{"formula": "TiFeSb", "sg": "F-43m", "xc": "PBEsol", "c12 [GPa]": 89.16, "c44 [GPa]": 40.08, "largest atomic spin magnetic moment [Bohr magnetons]": 1.012, "isotropic Poisson ratio (VRH)": 0.336, "aggregate compressional wave velocity VP [km s⁻¹]": 5.233, "S-wave velocity of the polycrystalline material [km s⁻¹]": 2.603}
{"formula": "Ag6AsPO8", "sg": "P23", "xc": "PBE", "mean atomic volume [A^3/atom]": 14.8}
{"formula": "TeSe5", "sg": "P1", "case": "-1% uniaxial strain along [001]", "xc": "PBEsol", "remark": "doubtful", "ε∞ (isotropic average)": 31.41, "polarization-averaged long-wavelength refractive index": 5.604}
{"formula": "Pd", "sg": "Fm-3m", "xc": "revPBE", "c44 [GPa]": 63.67, "measured": "C44 = 71.73 GPa (fcc, single crystal, 300 K, adiabatic)"}
{"formula": "Co2Ni2SiGe", "sg": "P-6m2", "xc": "LDA", "mean density of states in a window of roughly ±0.2 eV centred on EF [states/eV per atom]": 0.737}
{"formula": "ordered GaP0.2As0.8", "sg": "R3m", "case": "+0.5% biaxial strain in the (0001) plane", "xc": "LDA", "computed minimum vertical band gap [eV]": 0.462, "measured": "unstrained GaP0.2As0.8 (alloy, F-43m): band gap = 1.62 eV (300 K)"}
{"formula": "Mo3Ti3Hf2N8", "sg": "Pm", "xc": "PET-MAD-S 1.6 (machine-learned potential)", "bulk modulus [GPa]": 270}
{"formula": "ZnHgSSe", "sg": "R3m", "xc": "PET-OMat-S (machine-learned potential)", "mean atomic volume [A^3/atom]": 25.2}
{"formula": "CoKNaF4", "sg": "I4mm", "xc": "PBEsol", "mean density of states in a window of roughly ±0.2 eV centred on EF [states/eV per atom]": 0.683, "spin polarisation of the electronic states near the Fermi level [%]": -99.87, "largest atomic spin magnetic moment [Bohr magnetons]": 2.614}
{"formula": "hexagonal CrSi2", "xc": "r2SCAN", "computed energy band gap [eV]": 0.58, "measured": "band gap = 0.35 eV (C40, thermal gap, resistivity and Hall effect)"}
{"formula": "W3TaS4Se4", "sg": "P3m1", "case": "-1% uniaxial strain along [1-100]", "xc": "GFN1-xTB (tight binding)", "mean atomic volume [A^3/atom]": 17.7}
{"formula": "KYHf2Te6", "sg": "Amm2", "xc": "MACE-MPA-0 (machine-learned potential)", "lowest optical phonon frequency at Γ (imaginary shown as negative) [cm-1]": -44.37}
{"formula": "2H-SiC", "sg": "P63mc", "case": "started as wurtzite", "xc": "PBE+D3", "G_VRH [GPa]": 193.0, "Hill Young's modulus EH [GPa]": 447.3, "c11 [GPa]": 512.1, "c12 [GPa]": 101.9, "c13 [GPa]": 47.37, "measured": "SiC (alpha, P63mc): shear modulus = 192 GPa (293 K); SiC (α, P63mc): Young's modulus = 410 GPa (ceramic, sintered)"}
{"formula": "spinel Rh2ZnO4", "xc": "PBEsol", "mean atomic volume [A^3/atom]": 11.0, "measured": "volume = 11.12 Å³/atom (diffraction)"}
{"formula": "ordered W0.5Mo0.5N", "sg": "Pmm2", "case": "-1% uniaxial strain along [100]", "xc": "PET-OMat-S (machine-learned potential)", "mean atomic volume [A^3/atom]": 10.2}
{"formula": "ordered InP0.625Sb0.375", "sg": "Pm", "xc": "PBE", "unit-cell parameter a [Å]": 8.803, "b [Å]": 4.387, "c lattice constant [Å]": 12.43, "volumetric mass density [g/cm³]": 4.978, "average nearest-neighbour interatomic distance [Å]": 2.634, "cell angle beta (conventional cell) [°]": 90.18}
{"formula": "W3TaSi8", "sg": "Cmmm", "xc": "PBEsol", "mean atomic volume [A^3/atom]": 13.6}
{"formula": "L12 Ag3Mg", "xc": "LDA", "remark": "without LO-TO splitting", "top zone-centre optical mode [cm-1]": 235}
{"formula": "SnS2", "sg": "I4/m", "case": "-0.75% uniaxial strain along [001]", "xc": "SevenNet-0 (machine-learned potential)", "mean atomic volume [A^3/atom]": 28.3}
{"formula": "MoLa2SbSe2", "sg": "P-4m2", "xc": "optB88-vdW", "mean density of states in a window of roughly ±0.2 eV centred on EF [states/eV per atom]": 0.806}
{"formula": "Ir3PtGeSi3", "sg": "Pm", "xc": "r2SCAN", "mean density of states in a window of roughly ±0.2 eV centred on EF [states/eV per atom]": 0.236}
{"formula": "Co6HfGe6", "sg": "P6/mmm", "case": "+2.4% biaxial strain in the (0001) plane", "xc": "r2SCAN", "mean density of states in a window of roughly ±0.4 eV centred on EF [states/eV per atom]": 0.586}
{"formula": "TiZrPb2O6", "sg": "Pmm2", "case": "+0.8% biaxial strain in the (001) plane", "xc": "WC", "remark": "doubtful", "directionally averaged hole effective mass (harmonic mean) [m0]": 0.525}
{"formula": "In2PBr", "sg": "R3m", "xc": "GW (G0W0@PBEsol)", "computed energy band gap [eV]": 1.64}